Calculated properties

LuAlNb$_2$O$_8$ (P1, triclinic), neutral interstitial O, 36-site supercell | DFT-HSE06 | calculated width of the largest electronic gap close to E$_F$: 4.590 eV | calculated HOMO-LUMO energy gap ΔE$_{HL}$: 4.590 eV
Hf$_3$Zr$_3$Ti$_2$N$_8$ (Cm, monoclinic), neutral missing Ti atom (site 2 of 2), 48-atom host supercell, chemical potentials taken from the elemental phases | DFT-PBEsol | formation energy: 2.91 eV
K4Sr3CdBi4 (I-42m) | DFT-PBEsol | bulk elastic modulus: 15 GPa
Pt$_4$NiCu$_5$ (C2/m, monoclinic) | DFT-PBEsol | minimum interatomic distance: 2.532 Å
Y$_6$P$_2$As$_3$Sb (C2/m, monoclinic) | WC (remark: doubtful: it includes the strain energy of another functional's geometry) | ΔE$_f$: -1.57 eV per atom
CdZnSeTe (P1, triclinic), neutral missing Zn atom (site 1 of 4), 32-site supercell | DFT-r2SCAN | mean outward NN displacement Δr around the defect: -0.172 Å | max. displacement of host atoms: 0.283 Å
BaMg2Sb2 (C2/c), As substituting for Sb, 1 in 16 | DFT-r2SCAN (remark: doubtful: it includes the strain energy of another functional's geometry) | energy of substitution: -0.46 eV
ZrSnS4 (Cm), sheet, 1 layer | DFT (LDA) | E$_{vac}$ − E$_{VBM}$: 6.70 eV
BaBi$_3$ (311) surface (Pm$\bar{3}$m, cubic), 6.1 Å slab | HSE12s | calculated energy band gap: 0.00 eV
Y$_3$Au$_5$ (P$\bar{6}$2m, hexagonal) | optB88-vdW | density of electronic states g(E) within roughly 0.4 eV on either side of the Fermi level: 0.608 states/eV per atom
beta-InSe (P63/mmc), Hg substituting for In, 1 in 16 | HSE06+D3(BJ) | calculated width of the largest electronic gap close to E$_F$: 0.793 eV | calculated HOMO-LUMO energy gap ΔE$_{HL}$: 0.000 eV; vs measured: undoped InSe (P63/mmc): band gap 1.34 eV (12 K, photoluminescence)
HfZrTi$_2$Si$_8$ (Pmm2, orthorhombic), neutral Zr on the Hf site, 48-site supercell | r²SCAN+SOC | density of electronic states g(E) within roughly 0.4 eV on either side of the Fermi level: 0.255 states/eV per atom
HfNb$_5$C$_4$ (100) surface (C2/m, monoclinic), 6.6 Å slab | DFT-r2SCAN | γ$_{surf}$: 2.28 J/m²
Pb6S4SeTe (Cm), neutral Pb vacancy (next to 3 S and 2 Te), 36-atom cell | r²SCAN+rVV10 | mean outward NN displacement Δr around the defect: -0.216 Å | max. displacement of host atoms: 0.783 Å
LaIr$_2$Al$_3$ (110) surface (Cmcm, orthorhombic), 12.3 Å slab | DFT-HSE06 (remark: doubtful: it includes the strain energy of another functional's geometry) | γ$_{surf}$: 1.68 J/m²
BeCu$_2$SiTe$_4$ (I$\bar{4}$2m, tetragonal), Cd replacing Cu, 12.5% Cd-doped | optB88-vdW | calculated HOMO-LUMO energy gap ΔE$_{HL}$: 0.000 eV